Simulation summary

Q: What does hybrid DFT (HSE06) give for polar orthorhombic zirconium dioxide?
A: The theoretical lowest direct band-gap energy E_dir is 5.626 eV.
In experiments on ZrO2 (monoclinic, P21/c), the smallest direct gap is 5.3 eV (electron energy loss spectroscopy).

Task: estimate the DFT (PBE) result for wurtzite aluminum antimonide (P63mc) (cell parameters taken from GaSb).
Answer: theoretical lowest direct band-gap energy E_dir 0.960 eV
Experimentally, unstrained AlSb (phase not stated) has a smallest direct gap of 2.2 eV (77 K).

Task: estimate the AM05 result for a two-dimensional crystal of SnScSbS4.
Answer: theoretical lowest direct band-gap energy E_dir 1.087 eV

Q: What does GW (G₀W₀@PBE) give for cinnabar-type mercury selenide (+3% equibiaxial strain in (10-10))?
A: The theoretical lowest direct band-gap energy E_dir is 1.188 eV.
In the lab, unstrained HgSe (F-43m) shows a band gap of 0.0 eV (zero-gap material).

Q: What does LAK give for ZnPb2S2Se (P3m1) (cell parameters taken from Pb2SnS2Se)?
A: The theoretical lowest direct band-gap energy E_dir is 1.255 eV.

Task: estimate the DFT (PBE) result for ordered Ta1.5Nb0.5O5 (Amm2) (-0.8% equibiaxial strain in (001)).
Answer: theoretical lowest direct band-gap energy E_dir 2.738 eV

Task: estimate the HSE06@PBE result for cubic antiperovskite Na3OI.
Answer: theoretical lowest direct band-gap energy E_dir 3.482 eV

Q: What does WC give for GaAlBP3 (P3m1)?
A: The theoretical lowest direct band-gap energy E_dir is 1.127 eV.

Q: What does DFT (LDA) give for Cd2MgS2Se (P3m1) (at a pressure of 2 GPa)?
A: The theoretical lowest direct band-gap energy E_dir is 0.975 eV.

Task: estimate the HSE03 result for sodium bismuth sulfide (R-3m) (+2% uniaxial deformation along [11-20]).
Answer: theoretical lowest direct band-gap energy E_dir 2.068 eV
As measured, NaBiS2 (alloy, Fm-3m) has a band gap of 1.4 eV (nanostructure, optical absorption).

Task: estimate the HSE06@PBE result for In4TeSeS2 (P3m1).
Answer: theoretical lowest direct band-gap energy E_dir 0.700 eV

Task: estimate the HSE06@PBE result for ordered BiSbSe1.5Te1.5 (Cm) (-2% uniaxial deformation along [010]).
Answer: theoretical lowest direct band-gap energy E_dir 0.429 eV